Calculated properties

| Compound | Symmetry | System | Method | Volume per atom [Å³/atom] | observed |
|---|---|---|---|---|---|
| Cu4CsSe3 | P4/mmm | - | DFT (r2SCAN) | 21 | - |
| CrVB7C | Pm | +2.25% (001) biaxial strain | AM05 | 8 | - |
| Mn2CaS3 | P-3m1 | - | DFT (r2SCAN) | 19 | - |
| rock salt SnSe | Fm-3m | - | DFT (r2SCAN) | 27 | volume = 27.27 Å³/atom (diffraction) |